DFT results

Mo2RuAl3 (space group P6_3/mmc)
functional: DFT-r2SCAN
V/N: 14.4 Å³/atom

Eu2O2Se (space group P-3m1), -3% uniaxial strain along [11-20]
functional: SevenNet-l3i5 (machine-learned potential)
V/N: 19.3 Å³/atom

ordered Hg0.25Zn0.75S (space group Cm), at 2 GPa
functional: DFT-HSE06
V/N: 20.8 Å³/atom

Sr2OI2 (space group Ibam), -1% biaxial strain in the (100) plane
functional: PET-OMat-S+D3(BJ) (machine-learned potential)
V/N: 31.1 Å³/atom
experiment: unstrained Sr2OI2 (Ibam): volume 31.09 Å³/atom (173 K, diffraction)

Y2SiS (space group P4/mmm)
functional: PET-OMAD-S (machine-learned potential)
V/N: 22.3 Å³/atom

ordered Mg0.5Cd1.5Pd (space group P6/mmm)
functional: DFT-HSE06
V/N: 20.4 Å³/atom

tetragonal KNbO3, under uniaxial strain of +2% in the [001] direction
functional: DFT-HSE06
V/N: 13.1 Å³/atom
experiment: unstrained KNbO3 (P4mm): volume 12.98 Å³/atom (diffraction)

Cs4I3F (space group Pm-3m)
functional: DFT (LDA)
V/N: 47.7 Å³/atom

GeSi3 (space group Cmcm), -1.5% biaxial strain in the (001) plane
functional: DFT-PBEsol
V/N: 20.2 Å³/atom

BeHgS2 (space group Pmc2_1)
functional: DFT-r2SCAN
V/N: 19.4 Å³/atom

MgSc2GeO6 (space group P-3m1), (0001)-plane biaxial strain: +0.8%
functional: rigid-ion Morse (force field)
V/N: 12.3 Å³/atom

AlB2P3 (space group P3m1)
functional: rMS-RPBEl
V/N: 14.6 Å³/atom

wurtzite CdO (space group P63mc), started as wurtzite
functional: DFT-r2SCAN
V/N: 16.5 Å³/atom
experiment: CdO (Fm-3m): volume 12.94 Å³/atom (diffraction)

Zn2SnGeN4 (space group Pc)
functional: PET-MAD-S 1.6 (machine-learned potential)
V/N: 12.4 Å³/atom

ordered Al0.5In0.5P (space group Cm)
functional: DFT-r2SCAN
V/N: 22.9 Å³/atom

YPtAuAg (space group I-4m2), under uniaxial strain of +0.5% in the [001] direction
functional: PET-OMat-S (machine-learned potential)
V/N: 19.1 Å³/atom

BeMgZn2Te4 (space group P-42m)
functional: MACE-MPA-0 (machine-learned potential)
V/N: 29.1 Å³/atom

ordered Mg0.6Zn0.4O (space group Immm)
functional: DFT-r2SCAN
V/N: 9.5 Å³/atom

IrRhIn2 (space group Pmmm)
functional: r²SCAN+SOC
V/N: 16.6 Å³/atom

purple gold (AuAl2)
functional: DFT-PBEsol
V/N: 18.0 Å³/atom
experiment: volume 18.00 Å³/atom (diffraction)

TaMnIrTl (space group F-43m)
functional: DFT-r2SCAN
V/N: 15.9 Å³/atom

ordered Hg0.25Mg0.75S (space group P-4m2)
functional: DFT (LDA)
V/N: 22.5 Å³/atom

Sr2Mg3O5 (space group Immm), under uniaxial strain of +0.8% in the [001] direction
functional: SevenNet-l3i5+D3(BJ) (machine-learned potential)
V/N: 13.0 Å³/atom

Fe6Ni3SiGe2 (space group Imm2)
functional: DFT-r2SCAN
V/N: 11.6 Å³/atom